Calculated properties

| Formula | Space group | System | Theory | V/N [Å³ per atom] | measured |
|---|---|---|---|---|---|
| TaNb2W2V | Cmmm, no. 65 | - | DFT-r2SCAN | 16 | - |
| Zr2GaC | R3m, no. 160 | - | N12 | 16 | - |
| Cu2Ge4Sb5As | Cm, no. 8 | - | PET-OMat-S (machine-learned potential) | 28 | - |
| MgNi2AuN | P4/mmm | - | DFT-r2SCAN | 12 | - |
| RbBa2TaO5 | Immm | -1.6% biaxial strain in the (010) plane | SevenNet-l3i5+D3(BJ) (machine-learned potential) | 18 | - |
| Au2AgIn2Sn | P-4m2, no. 115 | (001)-plane biaxial strain: -0.75% | PET-OMAD-S (machine-learned potential) | 23 | - |
| Sc6P3TeSe2 | C2/m, no. 12 | - | DFT-r2SCAN | 20 | - |
| NaRbSeO4 | I-4, no. 82 | - | DFT-PBEsol | 22 | - |
| Ag2MgSiO4 | C2/m | - | TM | 11 | - |
| Hg3S2Se | R3m, no. 160 | - | DFT-HSE06 | 27 | - |
| Zn2Hg4Se5Te | P3m1, no. 156 | (10-10)-plane biaxial strain: +1% | Stillinger-Weber (force field) | 27 | - |
| HfV2B6 | P6/mmm, no. 191 | - | DFT-HSE06 | 8 | - |
| CuGeP2 | I-42d, no. 122 | - | DFT (LDA) | 18 | - |
| post-perovskite CaSnO3 | - | - | rigid-ion Morse (force field) | 12 | CaSnO3 (Pm-3m): volume = 10.97 Å³/atom (diffraction) |
| CuAu-ordered CuInS2 | P-4m2, no. 115 | (001)-plane biaxial strain: +0.5% | HISS | 21 | unstrained CuInS2 (I-42d): volume = 21.20 Å³/atom (diffraction) |
| Mg3SnS4 | P4/mmm, no. 123 | - | DFT-PBEsol | 19 | - |
| Ag2CdPbS2Se2 | Fmm2 | - | PET-OMAD-S (machine-learned potential) | 26 | - |
| Si3Sb4 | Fd-3m, no. 227 | - | MS1 | 26 | - |
| Si | C2/m, no. 12 | - | spline MEAM (force field) | 20 | Si (Fd-3m): volume = 20.02 Å³/atom (298 K, diffraction) |
| Zr2NbCo2 | Immm, no. 71 | (001)-plane biaxial strain: +2.4% | MACE-MPA-0 (machine-learned potential) | 17 | - |
| Sc4Ir2Cu | R-3m | - | BEEF-vdW | 19 | - |
| ScCu5S | P4/mmm | - | DFT-PBEsol | 14 | - |
| InGa3AlSb5 | R3m | +2% biaxial strain in the (0001) plane | DFT-r2SCAN | 31 | - |
| AsSb3Se4Te2 | Pm, no. 6 | - | r²SCAN+D3(BJ) | 28 | - |